PtAg₃ (space group P6̄m2, #187) | r2SCAN | density of states within about 0.4 eV of the Fermi level 0.314 states/eV per atom
stannite copper cadmium germanium selenide (space group I4̄2m, #121), Mo-on-Ge substitution (MoGe), 1 in 5 | HSE06 (remark: doubtful: it includes the strain energy of another functional's geometry) | substitution energy 0.84 eV
BaMn₂C₂(101) surface (space group I4/mmm, #139), 10.2 Å film | r2SCAN | net moment 0.78 μB per atom
YBCO-124 (Ba2YCu4O8) | r2SCAN | lattice constant a 3.855 Å | lattice constant b 27.09 Å | lattice constant c 3.850 Å [experiment: a = 3.869 Å (powder XRD, on the paper's own axes)]
MnNi₅, (101̄0)-oriented slab, about 7 Å thick ({11-20} on the underlying hexagonal axes), with Pd for the outermost Ni | vdW-DF-cx | density of states within about 0.2 eV of the Fermi level 1.397 states/eV per atom | spin polarisation near the Fermi level -34.87 % | largest spin moment on one atom 3.470 μB
Ta2Co3Cu3 (space group Cm), (010) surface, 3.6 Å film | PBEsol | work function 4.38 eV
Ir₄PbGe₃ (space group Pm, #6) | PBEsol | density of states within about 0.4 eV of the Fermi level 0.465 states/eV per atom
Cs₅HF₄ (space group I4/m, #87), neutral interstitial Cs (Csᵢ), 30-atom cell, from the pure elements | r2SCAN-L (remark: doubtful: it includes the strain energy of another functional's geometry) | defect formation energy 3.50 eV
Sr₂GeTe₄ (space group Ama2, #40), I-on-Te substitution (ITe) (site 3 of 3), 1 in 16 | HSE06 | theoretical widest gap near the Fermi level 0.866 eV | theoretical gap between filled and empty levels 0.000 eV
ScBiSb₂Se₆ (space group Cm, #8), 2D slab, 2 layers | r2SCAN+rVV10 (remark: doubtful) | electron affinity 4.41 eV
Cd3Zn2Te5 (space group Cm), (010) surface, 8.9 Å film | HSE06 | ionization potential 5.78 eV
Ba₄BiI₅(100) surface (space group Immm, #71), 5.2 Å film | HSE12s | theoretical band gap 1.93 eV
Ir₃Pt₂Ni (space group P1̄, #2) | r2SCAN | lattice constant a 2.725 Å | lattice constant b 5.402 Å | lattice constant c 6.034 Å | density 20.24 g/cm³ | mean distance to the nearest neighbour 2.660 Å | mean distance from Ni to its 12 nearest neighbours 2.685 Å
Zr3Mn3Ge2Si (space group P-62m) | r2SCAN (remark: doubtful) | lowest optical phonon at the zone centre (negative if imaginary) 133.5 cm⁻¹
Sc₄In₃N₇ (space group R3, #146) | MACE-MPA-0+D3(BJ) (machine-learned potential) | shear modulus (Hill average) 120.2 GPa | Young's modulus (Hill average) 298.0 GPa | elastic constant C11 362.4 GPa | elastic constant C12 113.0 GPa | elastic constant C13 102.7 GPa | elastic constant C33 354.3 GPa
ErV₂Ga₄ (space group I4/mmm, #139) | HISS | net moment 0.66 μB per atom
Hf₂VPt(110) surface (space group P4/mmm, #123), 4.6 Å film | PBEsol+DMFT | largest lasting moment of a d shell in the paramagnet 0.608 μB | largest instantaneous moment of a d shell 2.023 μB | mass enhancement of the quasiparticles 1.305
beta-molybdenum diboride (space group R3̄m, #166), Mn-on-Mo substitution (MnMo), 1 in 8 | r2SCAN | lattice constant a 3.000 Å | lattice constant c 20.67 Å | mean distance from the doped site to its 10 nearest neighbours 2.291 Å | change in volume per atom -1.880 %
EuSeO3Cl (space group Pnma), neutral O vacancy (2-fold site), 24-atom cell, from the pure elements | PBEsol | defect formation energy 1.69 eV
IrRh₃ (space group Pm3̄m, #221) | HSE06 | theoretical band gap 0.00 eV
La₂CoNiO₆(112̄0) surface (space group R3̄, #148), 10.9 Å film | HSE06 | ionization potential 6.34 eV
VRu2Si (space group P4/mmm), Cr substituting for V, 1 in 8 | HSE06 (remark: doubtful: the cells may be in different spin or electronic states, so their differences needn't come from the stated change) | substitution energy 0.04 eV
PbMnBr₄ (space group P2/m, #10), 2D slab, 3 layers | LDA | largest spin moment on one atom 4.339 μB
ZrPt4Au4 (space group I4/mmm) | r2SCAN | lattice constant a 8.521 Å | lattice constant c 4.143 Å | density 18.32 g/cm³ | mean distance to the nearest neighbour 2.826 Å | mean distance from Au to its 12 nearest neighbours 2.867 Å